Formula & Space group & Case & expt. & Theory & Result \\
\hline
tetragonal scheelite KO$_4$I & - & (001) facet, thickness t = 6.5 Å & - & PBE & electron affinity 5.18 eV \\
trirutile CoSb$_2$O$_6$ & - & (100) facet, thickness t = 9.3 Å & - & PBEsol & surface energy 1.27 J/m² \\
GaInSe$_2$ & P3m1 & free-standing 2D crystal, 2L & - & MACE-MPA-0+D3(BJ) (machine-learned potential) & cleavage energy E$_{cl}$ 0.32 J/m² \\
Sb$_2$Te$_3$ & R-3m & free-standing 2D crystal, 2L & - & HSE06 & IP 4.83 eV \\
ZnCuSe$_2$ & R3m & - & - & PBEsol & ΔE$_f$ -0.36 eV per atom \\
TaZr$_2$HfS$_8$ & - & Y on the Zr site (Y$_{Zr}$) (site 1 of 2) in a sheet, 1 of 4 replaced & - & PBEsol & energy of substitution -0.43 eV \\
TiHfO$_4$ & P2/c & (001) facet, thickness t = 5.1 Å & - & PBE & average nearest-neighbor distance ⟨d$_{NN}$⟩ 1.925 Å; distance between the top and bottom atomic planes of the slab 3.590 Å; smallest interatomic separation 1.811 Å \\
PbCaS$_2$ & R-3m & Bi on the S site (Bi$_{S}$), 1 of 14 replaced & - & PBEsol & energy of substitution 3.42 eV \\
AlIn$_2$As$_2$Sb & Imm2 & Sn on the In site (Sn$_{In}$) (next to 4 As), 1 of 10 replaced & - & PET-MAD-S 1.6 (machine-learned potential) & energy of substitution 0.63 eV \\
Nb & - & (110) surface slab, ca. 12 Å thick, outermost niobium exchanged for silver & - & WC & N(E) within ~0.2 eV of E$_F$ 0.968 states/eV per atom \\
AlInCO & P3m1 & - & - & PBEsol & lowest optical phonon frequency at Γ (imaginary shown as negative) 123.1 cm-1 \\
Nb$_2$LiNaO$_6$ & R3 & - & - & PBEsol & ΔE$_f$ -2.62 eV per atom \\
BiSbTe$_3$ & Cm & - & - & PBE+D3(BJ) & a-axis length 7.498 Å; length of lattice vector b 4.327 Å; c-axis length 10.34 Å; calculated density 7.277 g/cc; average nearest-neighbor distance ⟨d$_{NN}$⟩ 3.061 Å; Te–neighbour distance averaged over the 3 closest atoms 3.079 Å \\
Sn$_2$GeSe$_6$ & P-31m & free-standing 2D crystal, 2L & - & r²SCAN+rVV10 & electron affinity 5.49 eV \\
AlGaN$_2$ & P3m1 & (11-20) facet, thickness t = 9.5 Å & - & r²SCAN & calculated direct band gap 2.740 eV \\
Cd$_2$BaSb$_2$ & P-3m1 & - & a = 4.77, c = 8.08 Å (single crystal, single-crystal X-ray diffraction) & PBE & a-axis length 4.872 Å; c-axis length 8.156 Å; calculated density 6.000 g/cc; average nearest-neighbor distance ⟨d$_{NN}$⟩ 3.057 Å; smallest interatomic separation 2.936 Å \\